Relaxed structures from a DFT study of Se on O's site in HfO2 (P21/c)

They can include metastable forms and reference structures, such as a clean host or a free molecule. Learned potentials proposed many of the starting structures, and made any amorphous part.

A periodic cell (Hf24O47Se, charge +2), relaxed in r2SCAN with forces of up to 0.49 eV/Å left:
72
Lattice="5.9776 -5.1817 -5.2301 5.9776 5.1817 -5.2301 3.3847 0 10.4407" pbc="T T T"
O 8.494 0.894 -7.039
Hf 10.181 -0.217 -6.733
Hf 7.266 -2.78 -6.328
Hf 7.305 2.386 -6.344
O 8.981 -1.727 -6.053
O 10.76 1.311 -5.324
O 6.24 3.938 -5.159
O 11.225 -1.322 -5.115
O 6.216 -1.246 -5.133
O 7.981 -3.448 -4.369
O 7.985 1.806 -4.389
Hf 9.703 -2.391 -4.154
Hf 9.712 2.811 -4.136
Hf 11.885 0.119 -3.675
Hf 6.857 0.235 -3.733
O 8.588 -0.819 -3.474
O 5.46 -3.803 -2.72
O 10.37 1.313 -2.728
O 5.281 1.375 -2.74
O 5.736 -1.253 -2.542
O 10.87 -1.344 -2.514
O 5.829 3.892 -2.508
O 12.738 0.861 -1.892
O 7.554 0.813 -1.8
O 2.448 0.886 -1.814
Hf 4.154 -0.155 -1.552
Hf 9.293 -0.207 -1.554
Hf 14.456 -0.22 -1.597
Hf 6.267 -2.594 -1.099
Hf 6.407 2.353 -1.132
O 8.208 3.398 -0.969
O 8.162 -1.83 -0.933
O 3.031 -1.687 -0.788
Se 7.489 -4.89 -0.532
O 4.852 1.254 -0.134
O 9.994 1.255 -0.134
O 5.335 -1.221 0.079
O 10.471 -1.235 0.08
O 7.164 -3.389 0.734
O 7.205 1.733 0.738
O 12.331 1.702 0.768
Hf 8.977 -2.333 1.04
Hf 8.929 2.783 1.055
Hf 0.845 0.16 1.415
Hf 11.143 0.223 1.508
Hf 6.068 0.252 1.453
O 7.767 -0.856 1.716
O 12.872 -0.84 1.81
O 2.64 -0.729 1.878
O 7.659 4.178 1.864
O 9.521 -3.834 2.419
O 4.47 1.317 2.468
O 9.562 1.342 2.461
O 5.046 -1.412 2.648
O 10.049 -1.326 2.692
O 10.046 3.857 2.67
O 6.752 0.862 3.373
Hf 3.72 -0.246 3.649
Hf 8.475 -0.207 3.666
Hf 5.619 -2.87 4.115
Hf 5.644 2.416 4.116
O 7.313 -1.729 4.377
O 7.309 3.502 4.44
O 9.096 -3.932 5.062
O 4.144 1.283 5.065
O 9.119 1.267 5.065
O 4.542 -1.267 5.296
O 6.353 1.749 6.026
Hf 8.038 -2.353 6.268
Hf 8.036 2.823 6.298
Hf 5.161 0.237 6.721
O 6.843 -0.863 7.001

A periodic cell (Hf24O47Se, charge +1, atomic moments summing to 0.8 μB), relaxed in r2SCAN with forces of up to 0.21 eV/Å left:
72
Lattice="5.9776 -5.1817 -5.2301 5.9776 5.1817 -5.2301 3.3847 0 10.4407" pbc="T T T"
O 8.485 0.863 -7.055
Hf 10.168 -0.239 -6.752
Hf 7.308 2.355 -6.35
Hf 7.277 -2.81 -6.339
O 9.003 -1.734 -6.025
O 10.738 1.264 -5.314
O 6.206 3.897 -5.157
O 6.24 -1.301 -5.076
O 11.332 -1.247 -5.131
O 8.127 -3.655 -4.585
O 7.998 1.751 -4.446
Hf 9.776 -2.396 -4.159
Hf 9.675 2.801 -4.092
Hf 6.866 0.227 -3.709
Hf 11.963 0.198 -3.719
O 8.606 -0.808 -3.474
O 5.351 -3.869 -2.678
O 10.412 1.322 -2.73
O 5.292 1.364 -2.745
O 5.715 -1.268 -2.469
O 10.884 -1.348 -2.508
O 5.819 3.885 -2.514
Se 8.191 -3.372 -2.15
O 2.484 0.916 -1.883
O 12.753 0.873 -1.87
O 7.652 0.961 -1.881
Hf 14.439 -0.234 -1.583
Hf 9.312 -0.202 -1.545
Hf 4.155 -0.138 -1.529
Hf 6.458 2.397 -1.119
Hf 6.138 -2.634 -0.958
O 3.025 -1.698 -0.795
O 8.155 3.564 -0.783
O 7.946 -1.437 -0.607
O 4.917 1.299 -0.174
O 10.01 1.233 -0.136
O 10.426 -1.311 0.086
O 5.24 -1.198 0.183
O 7.165 -3.525 0.684
O 7.261 1.686 0.73
O 12.329 1.664 0.794
Hf 8.878 -2.378 1.074
Hf 8.925 2.804 1.081
Hf 0.801 0.131 1.416
Hf 6.123 0.222 1.489
Hf 11.114 0.181 1.501
O 12.841 -0.902 1.804
O 7.7 4.267 1.803
O 7.712 -0.984 1.919
O 2.551 -0.886 1.903
O 4.67 1.276 2.411
O 9.522 -3.855 2.466
O 9.566 1.314 2.467
O 4.973 -1.398 2.733
O 10.061 -1.343 2.712
O 10.036 3.844 2.7
O 6.846 0.875 3.406
Hf 3.543 -0.348 3.71
Hf 8.493 -0.249 3.725
Hf 5.62 -2.862 4.143
Hf 5.617 2.352 4.094
O 7.284 3.471 4.407
O 7.307 -1.737 4.466
O 9.104 -3.948 5.097
O 4.065 1.197 5.091
O 9.13 1.238 5.09
O 4.545 -1.318 5.346
O 6.337 1.699 5.99
Hf 8.017 -2.371 6.33
Hf 8.015 2.779 6.282
Hf 5.141 0.214 6.72
O 6.833 -0.88 7.029

A periodic cell (Hf24O47Se, charge +3, atomic moments summing to 0.8 μB), relaxed in r2SCAN with forces of up to 0.32 eV/Å left:
72
Lattice="5.9776 -5.1817 -5.2301 5.9776 5.1817 -5.2301 3.3847 0 10.4407" pbc="T T T"
O 8.508 0.902 -7.046
Hf 10.174 -0.224 -6.739
Hf 7.266 -2.779 -6.33
Hf 7.3 2.382 -6.343
O 8.976 -1.724 -6.053
O 10.785 1.308 -5.311
O 6.231 3.933 -5.17
O 11.21 -1.319 -5.107
O 6.217 -1.25 -5.123
O 7.987 -3.467 -4.381
O 7.988 1.799 -4.397
Hf 9.685 -2.382 -4.153
Hf 9.703 2.816 -4.14
Hf 6.851 0.24 -3.731
Hf 11.82 0.15 -3.664
O 8.576 -0.821 -3.455
O 5.532 -3.816 -2.681
O 10.342 1.329 -2.713
O 5.269 1.376 -2.744
O 5.733 -1.251 -2.529
O 10.862 -1.329 -2.509
O 5.842 3.89 -2.497
O 12.719 0.854 -1.897
O 2.446 0.888 -1.825
O 7.561 0.855 -1.794
Hf 4.138 -0.157 -1.557
Hf 14.455 -0.191 -1.606
Hf 9.282 -0.201 -1.54
Hf 6.271 -2.568 -1.077
Hf 6.353 2.336 -1.127
O 8.155 -1.84 -0.925
O 8.161 3.494 -0.909
O 3.022 -1.68 -0.779
Se 7.505 -5.034 -0.508
O 4.852 1.25 -0.136
O 9.984 1.271 -0.125
O 5.337 -1.221 0.082
O 10.467 -1.235 0.078
O 7.212 -3.476 0.719
O 7.213 1.756 0.743
O 12.338 1.696 0.772
Hf 8.982 -2.343 1.047
Hf 8.963 2.764 1.078
Hf 0.848 0.146 1.394
Hf 6.095 0.259 1.45
Hf 11.15 0.215 1.51
O 7.768 -0.868 1.714
O 7.685 4.277 1.749
O 12.886 -0.841 1.798
O 2.639 -0.736 1.906
O 9.527 -3.834 2.427
O 4.481 1.333 2.458
O 9.566 1.332 2.471
O 5.062 -1.414 2.637
O 10.052 -1.325 2.694
O 10.027 3.852 2.664
O 6.741 0.848 3.376
Hf 3.772 -0.223 3.613
Hf 8.475 -0.215 3.673
Hf 5.628 -2.864 4.129
Hf 5.639 2.423 4.111
O 7.319 -1.735 4.389
O 7.322 3.488 4.378
O 9.088 -3.936 5.064
O 4.122 1.275 5.063
O 9.117 1.262 5.066
O 4.539 -1.271 5.285
O 6.344 1.756 6.01
Hf 8.044 -2.356 6.275
Hf 8.033 2.814 6.276
Hf 5.163 0.237 6.717
O 6.839 -0.87 7.001
